Simulation summary

| Crystal | Space group | System | Theory | Remark | Highest zone-center phonon [cm-1] | experiment |
|---|---|---|---|---|---|---|
| Se2S | C2, #5 | -0.5% (010) biaxial strain | r²SCAN+D3(BJ) | doubtful: it relaxed to a cell whose proportions differ from the given one's by over 8%; without LO-TO splitting | 336 | - |
| intermetallic AlHfBi | P4/nmm, #129 | constrained to the MgHfBi lattice | r2SCAN meta-GGA | without LO-TO splitting | 238 | - |
| LaAuS2 (lanthanum gold sulfide) | Pnnm, #58 | - | DFT (PBEsol) | without LO-TO splitting | 338 | - |
| K2LiYI6 (potassium lithium yttrium iodide) | Fm-3m, #225 | - | DFT (PBEsol) | without LO-TO splitting | 224 | - |
| Ir2Ni | P-3m1 | -1% uniaxial strain along [11-20] | HSE06 hybrid DFT | without LO-TO splitting | 262 | - |
| In2GaAl2As5 | R3m | - | PET-MAD-S 1.6 (machine-learned potential) | without LO-TO splitting | 374 | - |
| Y4P3Sb | Cmmm, #65 | constrained to the Y4As3Sb lattice | PET-OMat-S (machine-learned potential) | without LO-TO splitting | 266 | - |
| InNbO4 (indium niobium oxide) | F-43m, #216 | constrained to the YNbO4 lattice | r2SCAN meta-GGA | without LO-TO splitting | 875 | unstrained InNbO4 (P2/c): highest zone-centre phonon 817 cm⁻¹ (powder, Raman spectroscopy) |
| Ga5Sn | Cmmm | - | DFT (PBEsol) | without LO-TO splitting | 147 | - |
| ZnZrF6 | R-3 | - | DFT (PBEsol) | without LO-TO splitting | 650 | - |
| BaCO3 | Imm2, #44 | - | r2SCAN meta-GGA | without LO-TO splitting | 1435 | BaCO3 (Pnma): highest zone-centre phonon 1520 cm⁻¹ (unpolarised Raman) |
| CuGaSe2 (copper gallium selenide) | P3m1, #156 | - | HSEsol | without LO-TO splitting | 304 | CuGaSe2 (chalcopyrite, I-42d): highest zone-centre phonon 273 cm⁻¹ (single crystal, E mode, Raman) |
| cubic perovskite CrBaO3 | Pm-3m, #221 | - | DFT (PBEsol) | not the ground state; without LO-TO splitting | 454 | - |
| CaInN (calcium indium nitride) | P4/nmm, #129 | constrained to the SrInN lattice | HSE06 hybrid DFT | without LO-TO splitting | 633 | - |
| AgCd2AlTe4 (silver cadmium aluminum telluride) | I-42m, #121 | - | HSE06 hybrid DFT | without LO-TO splitting | 303 | - |
| SrYSi4 (strontium yttrium silicide) | I-4m2, #119 | constrained to the SrYAl4 lattice | r2SCAN meta-GGA | without LO-TO splitting | 390 | - |
| InGaMgSe2Te2 | C2, #5 | - | PET-MAD-S 1.6 (machine-learned potential) | without LO-TO splitting | 268 | - |
| In8PAs3Sb4 | R3m, #160 | - | PET-MAD-S 1.6 (machine-learned potential) | without LO-TO splitting | 311 | - |
| hcp Ru | - | uniaxially strained by +3% along [0001], zero transverse strain | GFN1-xTB (tight binding) | without LO-TO splitting | 138 | - |
| AuAgIn3Sn | Pmm2 | at 4.5 GPa | DFT (PBEsol) | without LO-TO splitting | 171 | - |
| rhombohedral MoS2 | - | uniaxial strain ε = -1.5% along [11-20] | r²SCAN+D3(BJ) | without LO-TO splitting | 474 | unstrained MoS2 (P63/mmc): highest zone-centre phonon 470 cm⁻¹ (300 K, infrared reflectivity) |
| TaBa2NO3 | Cmcm, #63 | - | DFT (PBEsol) | without LO-TO splitting | 922 | - |
| ZrSe5 (zirconium selenide) | Cmcm, #63 | uniaxially strained by -2.4% along [001], zero transverse strain | optPBE-vdW | without LO-TO splitting | 289 | - |
| Mn6N (manganese nitride) | P-31m, #162 | - | DFT (PBEsol) | without LO-TO splitting | 688 | - |